Simulation summary

crystal, symmetry, case, experimental value, functional, remark, volume [Å³/atom]
anticotunnite Li2O, -, P = 8 GPa, Li2O (Fm-3m) at ambient pressure: volume 8.22 Å³/atom (diffraction), rigid-ion Morse (force field), -, 7.3
MnIr2Zn, P4/mmm, -, -, vdW-DF-cx, not the ground state, 13.1
VPt4Si5, P3m1, +2.4% biaxial strain in the (0001) plane, -, PET-OMat-S (machine-learned potential), -, 16.9
Ta4Ir5Bi5, No. 82, -, -, r2SCAN, -, 22.3
Mo3RhPt2, No. 156, -, -, PBEsol, -, 15.0
ZnAc2O4, I4/mmm, +1% biaxial strain in the (001) plane, -, MACE-MPA-0+D3(BJ) (machine-learned potential), -, 14.6
rorisite (CaFCl), P4/nmm, +1.2% biaxial strain in the (001) plane, unstrained CaFCl (P4/nmm): volume 17.23 Å³/atom (diffraction), PBEsol, -, 16.8
W5Al2C3, No. 166, ε_biax = -4.5% in the (11-20) plane, -, PET-MAD-S 1.6 (machine-learned potential), -, 12.1